Simulation summary

At the r2SCANh level, Be5Cd23S30Tl2 in P1, #1 shows a net spin moment of 0.00 μB per atom. At the DD-r2SCANH level, Li2Mg2O3 in R-3m, #166 shows a DD-r²SCANH Eg(min. direct) − Eg(fundamental) of 0.00 eV. At the the study of adsorption in HSE06 (starting from r2SCAN's structures) level, the (10-11) surface plane of Mg2NiZn3 in R-3m, #166 shows an E_ads(H) from HSE06 of -0.30 eV. At the r2SCAN level, MgN5Ti4 in Immm, #71 shows a formation energy from the elements of -1.80 eV per atom. At the r2SCAN+rVV10 level, Bi3Br4Mg2 in P3, #143 shows a net spin moment of 0.00 μB per atom. According to r2SCAN, the (001) surface plane of Ni3Sn4 in C2/m, #12 has an energy of fluorine adsorption with the regularized-restored SCAN (r²SCAN) functional of -0.60 eV. At the vdW-DF3-opt2 level, the (0001) surface of Pb3Ta2S4 in R-3m shows a surface energy of 0.38 J m-2. According to r2SCAN, KPtSr2YZn3 in P3m1, #156 has a compression modulus of 21 GPa. At the r2SCAN+rVV10 level, Ca2Ir2NaO7 in Cmc2_1, #36 shows a calculated energy gap of 0.00 eV. At the r2SCAN level, Al7KMgNb8O48Sr15 in R3m, #160 shows a net spin moment of 0.00 μB per atom. According to r2SCAN, AuO3V in Cmcm, #63 has a V/N of 16.2 Å³ per atom. At the r2SCAN level, Ga11O18Zr in Cm, #8 shows an elastic shear modulus of 64 GPa and an elastic modulus (E) of 171 GPa. When SrNbO3 (Pnma) is measured, the volume is 13.07 Å³/atom (diffraction). According to r2SCAN, SrNbO3 in C2221 has a V/N of 13.7 Å³ per atom. According to r2SCAN+rVV10, Te3ThTl2 in C2/m, #12 has an elastic shear modulus of 15 GPa and an elastic modulus (E) of 40 GPa. At the r2SCANh level, Sr16Ca7AlW7SbO48 in P1 shows a formation energy from the elements of -3.00 eV per atom. At the r2SCAN+rVV10 level, AlHg2LiMg2S6 in P1, #1 shows a V/N of 22.4 Å³ per atom. According to r2SCAN, Sc3Hf4N8 in C2/m has a formation energy from the elements of -1.96 eV per atom. According to band alignment in G0W0 (on r2SCAN's bands), the (110) surface plane of K2Mg6NaO12RbSn2 in C2/m, #12 (remark: a learned potential puts a cut that couldn't be used 0.76 J/m² lower) has an ionisation potential of the most stable crystal face from one-shot GW of 6.37 eV and an electron affinity χ at the G_0W_0 level of 0.45 eV. According to r2SCAN, Zn2OSe in I-42d has a net spin moment of 0.00 μB per atom. According to r2SCAN, the (101) surface of Ca4GeSi in P4/mmm has an energy of adsorption of NH2 (r²SCAN meta-GGA) of -0.04 eV. At the r2SCAN+rVV10 level, CsHf8N10 in R3m, #160 shows a net spin moment of 0.00 μB per atom. At the PBEsol level, Ba3BeO5 in Pma2, #28 shows an elastic shear modulus of 26 GPa and an elastic modulus (E) of 68 GPa. According to r2SCAN+U, Li6CoAs8O24 in C2 has a compression modulus of 59 GPa. According to r2SCAN+rVV10, AlBi2O12ScSr4 in P-1, #2 has a formation energy from the elements of -2.65 eV per atom. At the HSE06 level, CK2N2 in C2/m, #12 shows a calculated minimum direct energy gap of 4.61 eV. At the r2SCAN+rVV10 level, the (100) surface of Ag3Al5S9 in P1 shows a surface energy of 0.35 J m-2. According to r2SCAN, the (130) surface of Ho3Ga5 in Cmcm has a surface energy of 1.25 J m-2. According to r2SCAN, BaCaPd4Si4 in P4/mmm, #123 has a net spin moment of 0.00 μB per atom. According to HSE06, K3TaTe6Zn2 in I4/mcm, #140 has a calculated minimum direct energy gap of 1.50 eV. According to r2SCAN, Tl4MnRu3O14 in R-3m has a net spin moment of 0.14 μB per atom. According to RPBE, the (0001) surface plane of CoCu11Ni4 in R3m, #160 (remark: on the second side of (0001), next to Cu) has an Ea(H2(g) dissociative adsorption, RPBE) of 0.62 eV, an ETS for H2 dissociation in RPBE of 0.62 eV and a dissociative chemisorption energy of H2 with fragments on neighbouring sites at the RPBE level of 0.08 eV. At the an optimally tuned hybrid (PBE-based, with a spin-orbit correction) level, Li2CdSiSe4 in Pmn21 shows an offset of the lowest direct gap above the band gap, calculated with the optimally tuned hybrid of 0.00 eV.